DFT results

Q: What does v2-sregTM give for orthorhombic tridymite (SiO2) in C222_1 (remark: doubtful)?
A: The hole mass (harmonic mean over directions) is 2.210 m_e.

Q: What does PBEsol give for LaNd2SnO in P4/mmm (-1% (001) biaxial strain)?
A: The strain normal to the (001) plane is 0.614 %.

Q: What does PET-MAD-S 1.6 (machine-learned potential) give for Mg2SiO4 in P-3m1?
A: The volume is 10 Å³/atom.
Measurements on Mg2SiO4 (Pnma) find a volume of 10.37 Å³/atom (diffraction).

Task: estimate the r²SCAN result for RbZn4As3 in P4/mmm (+1% (001) biaxial strain).
Answer: volume 23 Å³/atom
When unstrained RbZn4As3 (P4/mmm) is measured, the volume is 22.52 Å³/atom (200 K, diffraction).

Task: estimate the r²SCAN result for Mn3NbCd8 in P3m1 (10 GPa).
Answer: density of states within about 0.4 eV of the Fermi level 0.421 states/eV per atom, spin polarisation near the Fermi level -13.84 % and largest spin moment on one atom 4.131 μB

Q: What does OFR2 give for Y2BiO2 in I4/mmm (under uniaxial strain of +2.4% in the [100] direction)?
A: The density of states within about 0.2 eV of the Fermi level is 0.129 states/eV per atom.

Q: What does LDA (VWN) give for Re3Pt12Cu in P4/mmm?
A: The density of states within about 0.4 eV of the Fermi level is 1.159 states/eV per atom.

Q: What does MACE-MPA-0 (machine-learned potential) give for rutile SnO2?
A: The formation energy is -1.8 eV/atom.
As measured, SnO2 (P42/mnm) has a formation enthalpy of -577.6 kJ/mol (tetragonal, 298.15 K).

Task: estimate the WC result for Mg2LuWO6 in R3.
Answer: density of states within about 0.2 eV of the Fermi level 0.762 states/eV per atom

Q: What does PBEsol give for AuCoO2 in R-3m?
A: The volume is 11 Å³/atom.

Q: What does r²SCAN give for Sr2V2O7 in C2/m?
A: The volume is 17 Å³/atom.
Measurements on Sr2V2O7 (P41) find a volume of 14.50 Å³/atom (diffraction).

Task: estimate the SCAN+rVV10 result for ZrMo2O8 in P-3m1 (4.5 GPa).
Answer: mean electron effective mass 0.87 m_e

Task: estimate the rVV10 result for VNbCo6 in P-6m2.
Answer: volume 12 Å³/atom

Q: What does PBEsol give for Ca2ScTaO6 in P4/mmm?
A: The formation energy is -3.2 eV/atom.

Q: What does r²SCAN-L give for TaRhNi4 in F-43m (remark: doubtful: it includes the strain energy of another functional's geometry)?
A: The formation energy is -0.3 eV/atom.

Task: estimate the r²SCAN result for an isolated sheet of FeCl2 (using the CuCl2 cell parameters).
Answer: net magnetic moment 1.3 μB/atom

Task: estimate the rev-vdW-DF2 result for ZrVSnS6 in P3m1.
Answer: volume 21 Å³/atom

Q: What does PBEsol give for ordered Sr0.75Ca0.25Ag2 in C2 (0.5 GPa)?
A: The volume is 24 Å³/atom.

Task: estimate the r²SCAN result for CaRh3Sn2 in P6/mmm.
Answer: volume 20 Å³/atom

Task: estimate the r²SCAN+rVV10 result for C9H6FeO8 in P-1.
Answer: volume 11 Å³/atom
As measured, it has a volume of 11.81 Å³/atom (100 K, diffraction).

Task: estimate the PET-OMAD-S (machine-learned potential) result for SrAg4Sn in F-43m.
Answer: lowest optical phonon at the zone centre (negative if imaginary) 39.96 cm⁻¹

Q: What does LDA give for CTe2 in Cmce (remark: doubtful: it relaxed to a cell whose proportions differ from the given one's by over 8%)?
A: The volume is 28 Å³/atom.

Task: estimate the MACE-MPA-0 (machine-learned potential) result for Ti8MoWCo6 in I4/mmm.
Answer: bulk modulus 168 GPa

Q: What does r²SCAN give for BiAuF6 in Fm-3m?
A: The volume is 20 Å³/atom.